First-principles data

Calculations on the (023) surface plane of Zr4BN2 (Cmcm) with r2SCAN meta-GGA (remark: on (023), O nearest to Zr, H to B) yield an E_a(H2O* dissociation, r2SCAN) of 0.11 eV and a r2SCAN TS energy for H2O dissociation relative to the gas-phase molecule and clean surface of -1.20 eV.
Calculations on Tb2Ta3Si4 (P21/c) with r2SCAN meta-GGA yield a volume of 17.8 A^3/atom.
Calculations on the (01-12) surface plane of MgIn2SnO6 (R3) with r2SCAN meta-GGA yield a specific surface energy of 1.43 J/m2.
With r2SCAN meta-GGA, we obtain for O at infinite dilution in α-Ti3SiC2 an E_sol(O_C) of -4.56 eV, a solution energy of O on the C site at saturation of 0.61 eV and a volume change per O atom substituting for C of -3.1 Å3.
With r2SCAN meta-GGA, we obtain for Fe3NiSi (P213) a maximum atomic magnetic moment μ_max of 2.88 Bohr magnetons, a magnetization of 1.75 T, an absolute value of the spin polarization at E_F of 63 % and an energetic preference for ferromagnetism over the lowest-lying alternative ordering of 147 meV per magnetic atom.
With DFT (PBEsol), we obtain for Co2ZnSi (P4/mmm) a bulk modulus of 207 GPa.
Calculations on Ti4TaC5 (I4/m) with r2SCAN meta-GGA yield a ρ of 6.94 g cm⁻³, a cohesive energy per atom of 7.44 eV per atom and a DOS at E_F of 0.20 per eV per atom.
Calculations on the (100) surface plane of Ca2In (Pnma) with r2SCAN meta-GGA (remark: perhaps lowered by a distortion) yield a specific surface energy of 0.71 J/m2.
Calculations on the (101) surface plane of ReBe16Sn15As32 (P-4) with r2SCAN meta-GGA yield a specific surface energy of 0.85 J/m2.
Calculations on Lu12Ta3MoO28 (P1) with r2SCAN meta-GGA yield a bulk modulus of 157 GPa.
Calculations on RbLi2AsSe4 (I-42m) with DD-r2SCANH with spin-orbit coupling yield a calculated E_gap of 2.48 eV.
Calculations on BaZn5 (Cmcm) with r2SCAN+rVV10 yield an elongation of the equilibrium crystal habit of 1.06, a Wulff shape flatness of 1.02, an area fraction of the dominant facet family in the Wulff shape of 30 %, a Wulff-shape surface energy Σγ_hkl A_hkl/ΣA_hkl of 1.04 J/m2, a formation energy of a 5 nm nanoparticle of -0.102 eV per atom and an equilibrium morphology sphericity of 0.95.
Calculations on Ge2Te3 (P-31m) with r2SCAN+rVV10 yield a DOS at E_F of 0.389 per eV per atom.
Calculations on Hf2MoO6 (P-1) with r2SCAN+U (on a learned potential's structures, which DFT didn't relax again where its forces were small, with any size correction from that potential's own relaxations) (remark: here with no correction for the supercell's size) yield an oxygen vacancy migration energy for three-dimensional diffusion of 1.34 eV.
With r2SCAN meta-GGA, we obtain for the (10-12) surface plane of Nb5Ge3C (P63/mcm) a specific surface energy of 2.18 J/m2.
With r2SCAN meta-GGA, we obtain for CaAl2O(BO3)2 (R-3c) a formation energy of -3.07 eV per atom.
Calculations on Sc3GaO6 (Ia-3) with r2SCAN meta-GGA yield a formation energy of -3.38 eV per atom.
Calculations on LaRhH (Cmcm) with r2SCAN meta-GGA yield an elastic shear modulus of 30 GPa and a Young's modulus of 81 GPa.
Calculations on ZnGaON (Pca21) with r2SCAN+rVV10 yield a formation energy of -1.19 eV per atom.
Calculations on the (110) surface of BaAl4 (I4/mmm) with DFT (PBEsol) yield a work function Φ of 3.53 eV.
With r2SCAN meta-GGA, we obtain for the (20-21) surface plane of CaAg2Al3 (P6/mmm) a specific surface energy of 1.09 J/m2.
Calculations on the (0001) surface plane of MgZr2 (R-3m) with r2SCAN meta-GGA (remark: on the Zr side of (0001), with the saddle 0.68 eV below the gas) yield a r2SCAN activation energy for H2O dissociation from the gas phase of 0.00 eV.
Calculations on SrHgSiS4 (Ama2) with an estimate of Ce³⁺'s light (PBEsol ΔSCF and a learned potential's force constants) yield an estimated Stokes shift of the Ce³⁺ emission of 0.33 eV and an estimated FWHM of each of the two Ce³⁺ emission bands at 300 K of 224 meV.
With r2SCAN meta-GGA, we obtain for Hf6Rh7Al16 (Fm-3m) a total magnetic moment per atom of 0.00 μB per atom.
With r2SCAN+rVV10, we obtain for SrCaMgSi2O7 (P21) an elastic shear modulus of 46 GPa and a Young's modulus of 119 GPa.
Calculations on the (010) surface plane of Mn5Fe (Cmmm) with RPBE yield a H adsorption energy (RPBE) of -0.59 eV, a RPBE adsorption energy of OH of -0.91 eV and a H adsorption energy minus OH adsorption energy (RPBE) of 0.33 eV.
With a fit to the RPA's screening (on r2SCAN's bands), we obtain for AlB15Se16 (Cm) a reciprocal screening length of 1.28 Å⁻¹.
With DD-RSH-CAM with spin-orbit coupling, we obtain for SrAu2O4 (I41/a) a calculated bandgap difference (lowest direct − fundamental, DD-RSH-CAM) of 0.00 eV.
Calculations on the (0001) surface plane of Zr2O (P312) with DFT (PBEsol) yield a specific surface energy of 1.73 J/m2.
With r2SCAN+rVV10, we obtain for Sm10Sb3Te3 (P-62m) a bulk modulus of 69 GPa.
With r2SCAN meta-GGA, we obtain for a neutral vacant O site in La2ZrO5 (C2/c) a net moment change per monovacancy (ΔM_vac) of 0.00 Bohr magnetons.
With r2SCAN+U, we obtain for CaNi2Fe(PO4)3 (Imma) an elastic shear modulus of 66 GPa and a Young's modulus of 167 GPa.